When NiAs-type magnesium telluride(10-10) (7.3 Å film) is calculated with DFT (PBE), the mean distance to the nearest neighbour is 2.935 Å, the distance between the film's outermost nuclei is 6.103 Å and the shortest distance between two atoms is 2.929 Å.

We ran DFT-LDA on ordered W0.5Mo0.5(001) [#74] (4.4 Å film) (remark: doubtful: it includes the strain energy of another functional's geometry) and found that its surface energy is 3.23 J/m².

When the (311) surface of Na2Te [Fm-3m] (8.7 Å film) is calculated with DFT (PBE) (remark: doubtful: it includes the strain energy of another functional's geometry), the surface energy is 0.45 J/m².

When Cd2Mn3O8 [#186] is calculated with B3LYP, the calculated widest gap near the Fermi level is 2.608 eV, the calculated gap between filled and empty levels is 2.608 eV and the largest spin moment on one atom is 2.935 μB.

We ran DFT (PBE) on Pd incorporated on the Ru sublattice (Pd_Ru) in L21 Ru2FeSi (1 in 16) and found that its lattice constant a is 5.917 Å, its mean distance from the doped site to its 8 nearest neighbours is 2.606 Å and its change in volume per atom is 0.675 %.

We ran optB88-vdW on C incorporated on the Ge sublattice (C_Ge) in GeSi2 [#164] (1 in 8) (remark: doubtful: it includes the strain energy of another functional's geometry) and found that its substitution energy is 1.71 eV.

We ran HSE06 hybrid DFT on a sheet of InSbSe3 [R3m] (2 layers) and found that its calculated band gap is 0.73 eV. When bulk InSbSe3 (Pnma) is measured, the band gap is 0.92 eV (optical measurement).

When the neutral Hf vacancy (V_Hf) (site 1 of 2) in ordered HfGe0.5Si0.5O4 [#82] (24-atom cell, from the pure elements) is calculated with PET-OMat-S (machine-learned potential), the formation energy is 16.38 eV.

When Ba2TaSnO6 [#123] is calculated with DFT (PBEsol), the density of states within about 0.4 eV of the Fermi level is 0.156 states/eV per atom.

When ordered Na1.75Li0.25O [#215] is calculated with DFT (PBE) (remark: doubtful: the cell and its end members may not have kept one structure), the energy of mixing from Li2O and Na2O in the Fm-3m structure is 43.84 meV/atom.

When the neutral N vacancy (V_N) (next to 2 Mo and 4 W) in ordered W0.5Mo0.5N [#25] (32-atom cell, from the pure elements) is calculated with DFT (PBEsol), the formation energy is 0.38 eV.

When ordered PbS0.75Se0.25(10-10) [#166] (6.2 Å film) is calculated with DFT (PBE), the ionization potential is 4.60 eV.

When SrGeTeS6(11-20) [#149] (12.7 Å film) is calculated with r2SCAN meta-GGA (remark: doubtful: the cells may differ in a second way, such as a distortion that only some of them made, so their differences needn't come from the stated change), the electron affinity is 4.68 eV.

When an ultrathin sheet of BiAsN2F2 [#15] (1 layer) is calculated with PBE+D3(BJ), the mean distance to the nearest neighbour is 1.831 Å, the height between the outermost atoms is 4.734 Å, the lattice constant a is 5.186 Å and the lattice constant b is 5.953 Å.

When Ba2Sr2HfZr3O12 [P4mm] is calculated with DFT (PBEsol) (remark: doubtful), the hole mass (harmonic mean over directions) is 1.196 m_e.

When the (110) surface of Mg3Zn2O5 [I4/mmm] (8.5 Å film) is calculated with r²SCAN+D3(BJ)-ATM, the ionization potential is 5.07 eV.

We ran DFT (PBE) on an ultrathin sheet of TlGaSSe (remark: doubtful) and found that its ionization potential is 5.25 eV.

We ran DFT (PBE) on RuNiAl2(110) [#123] (8.4 Å film) and found that its density of states within about 0.2 eV of the Fermi level is 0.545 states/eV per atom.

We ran PBE+D3(BJ) on a sheet of tetragonal FeTe [P4/nmm] (2 layers) and found that its work function is 4.32 eV. Experimentally, FeTe (P4/nmm) has a work function of 4.43 eV (film, 10 layers, (001) face, UPS).

When a neutral C interstitial (C_i) in Zr2TiN3 [#10] (24-atom cell, from the pure elements) is calculated with DFT (PBEsol), the formation energy is 3.72 eV.

We ran vdW-DF2 on the neutral Se vacancy (V_Se) (site 2 of 2) in ordered InTe0.25Se0.5S0.25 [#156] (32-atom cell, from the pure elements) (remark: doubtful: it includes the strain energy of another functional's geometry) and found that its formation energy is 1.49 eV.

When ordered Ga0.5Al0.5P(11-20) [#160] (11.6 Å film) is calculated with MS2 (remark: doubtful: it includes the strain energy of another functional's geometry), the surface energy is 0.98 J/m².

We ran SCAN on ordered MgS0.5Se0.5(11-20) [#156] (10.3 Å film) and found that its electron affinity is 3.03 eV.

We ran PBE+D3 on GaAlO3(11-20) [#161] (4.9 Å film) and found that its ionization potential is 6.74 eV.

When Al2GaPAs2(100) [#44] (9.9 Å film) is calculated with PET-OMat-S (machine-learned potential), the surface energy is 0.71 J/m².

We ran HSE06@PBE on MgLiP(10-10) [#189] (22.7 Å film) and found that its ionization potential is 4.29 eV.

We ran HSE06@PBE on Si3GeSn2(100) [#44] (4.1 Å film, hydrogen-capped) and found that its ionization potential is 5.23 eV.

When PtPdTe4(010) [#14] (9.9 Å film) is calculated with DFT (PBE), the surface energy is 0.31 J/m².

When the (0001) face of lonsdaleite (carbon) (10.4 Å film, hydrogen-capped) is calculated with PBE+D3, the ionization potential is 3.14 eV.

When a sheet of Ga4N3Cl3 [Cm] (2 layers) is calculated with MACE-MPA-0+D3(BJ) (machine-learned potential), the cleavage energy is 0.33 J/m².

When LaTiSi2 [#26] is calculated with DFT (PBEsol), the density of states within about 0.4 eV of the Fermi level is 0.753 states/eV per atom.

We ran DFT (PBE) on a neutral Ir vacancy in TiIrSi2 [P21/m] (32-atom cell) and found that its density of states within about 0.4 eV of the Fermi level is 0.507 states/eV per atom.